DFT results

| compound | space group | case | measured | theory | result |
|---|---|---|---|---|---|
| VAlB | Cmcm | - | - | PBE | bulk modulus B0 173 GPa |
| Ta3B4 | Immm | - | volume = 10.30 Å³/atom (diffraction) | PBE | average volume per atom 10.4 Å³ per atom |
| PON | Cmmm, #65 | nonmagnetic calculation | - | r2SCAN | ρ_calc 4.21 g/cm3; cohesive energy of the solid 4.57 eV/atom |
| Ru3LaSi2 | P6/mmm, #191 | - | - | PBEsol | magnetic moment 0.00 μB per atom |
| PdK3O3 | P-1, #2 | - | - | r2SCAN | magnetic moment 0.00 μB per atom |
| AlCo3FeSi | P3m1, #156 | - | - | r2SCAN | average volume per atom 11.0 Å³ per atom |
| Ga2Ir4TmB | P2/m, #10 | - | - | r2SCAN | average volume per atom 14.1 Å³ per atom |
| YRhSn | P-62m | - | - | r2SCAN+rVV10 | G-modulus 46 GPa; Young's modulus of elasticity 122 GPa |
| Ir2Os2Ni | I4/mmm, #139 | - | - | r2SCAN | average volume per atom 13.5 Å³ per atom |
| HSi2O3Cl | R3, #146 | - | - | optB86b-vdW | formation energy per atom -2.07 eV/atom |
| Li2Fe3Ni9Si4P3 | P-6 | - | - | r2SCAN | energy by which FM order is favored over the best competing order 15 meV per magnetic atom |
| VO2 | Pna2_1, #33 | - | VO2 (alpha, monoclinic, P21/c): formation enthalpy = -717.6 kJ/mol (298 K) | r2SCAN+U | formation energy per atom -2.39 eV/atom |
| In2BaSb2 | P6_3/mmc, #194 | - | - | r2SCAN+rVV10 | ρ_calc 5.74 g/cm3; decomposition energy (negative if stable) -19 meV atom⁻¹; cohesive energy of the solid 3.28 eV/atom; total density of states (TDOS) at EF 0.00 per eV per atom |
| AcLaCl6 | P-6, #174 | - | - | r2SCAN+rVV10 | ρ_calc 4.37 g/cm3; decomposition energy (negative if stable) 3 meV atom⁻¹; cohesive energy of the solid 4.91 eV/atom |
| Li2AuTaTe4 | P222 | - | - | the learned potential PET-MAD, at its own relaxed structure and not DFT's | MLFF-relaxed volume 30.89 Å³ per atom; MLIP formation energy of the MLIP-relaxed structure -0.598 eV/atom; E_hull (ML potential only, no DFT relaxation) 52 meV atom⁻¹ |
| Be2Pd2Rh | I4/mmm, #139 | - | - | PBEsol with the coupling to phonons | electronic specific heat coefficient γ 9.34 mJ/(mol K²) |